Simulation summary

Crystal; Symmetry; System; Method; Remark; Result; experiment
ZnGeN2; P-6m2; -; optB88-vdW; -; average volume per atom 14 Å³ per atom; ZnGeN2 (Pna21): volume 11.40 Å³/atom (diffraction)
HgSb4; P2_1/c; -; PBE; -; "crystallographic density Dx 6.622 g/cm^3; avg. NN distance rNN 2.840 angstrom; lattice parameter a 6.552 angstrom; cell length b 5.516 angstrom; cell length c 9.663 angstrom; β (conventional cell) 99.05 deg"; -
Hf2ZrTiN4; Pmm2; (001) in-plane biaxial strain of -2%; PET-MAD-S 1.6 (machine-learned potential); -; "strain energy 13.21 meV/atom; average of the two in-plane principal stresses (tension taken as positive) -9.640 GPa"; -
CuSnO2; P4mm; -; LDA; -; "density of states N(E) averaged over approximately EF ± 0.2 eV 0.443 states/eV per atom; average Fermi velocity 3.291 10⁵ m/s"; -
Zn3CdS3Se; Amm2; -; LDA; -; bulk modulus B0 75 GPa; -
Mo3WS8; Imm2; +1% biaxial strain in the (010) plane; r2SCAN+D3(BJ); -; average volume per atom 18 Å³ per atom; -
tetragonal BaC2; I4/mmm; -; PBE; -; average volume per atom 23 Å³ per atom; -
MnFePtPd; Pmmm; -; TPSS; "not the ground state; doubtful: it includes the strain energy of another functional's geometry"; formation energy from the elements -0.2 eV atom⁻¹; -
WN; P63mc; -; PBEsol; -; formation energy from the elements -0.2 eV atom⁻¹; WN (phase not stated): formation enthalpy -0.124 eV/atom
Hf3TiN4; I4/mmm; -; PBE; -; density of states N(E) averaged over approximately EF ± 0.2 eV 0.358 states/eV per atom; -
akimotoite (MgSiO3); R-3; -; HSE06@PBE; -; calculated energy gap 7.7 eV; MgSiO3 (enstatite, Pbca): band gap 8.8 eV (300 K, normal-incidence specular reflectance)
h-scandium nitride; -; -; PBEsol; without LO-TO splitting; highest optical phonon frequency at Γ 502 cm-1; ScN (Fm-3m): highest zone-centre phonon 340.7 cm⁻¹ (film, spectroscopic ellipsometry)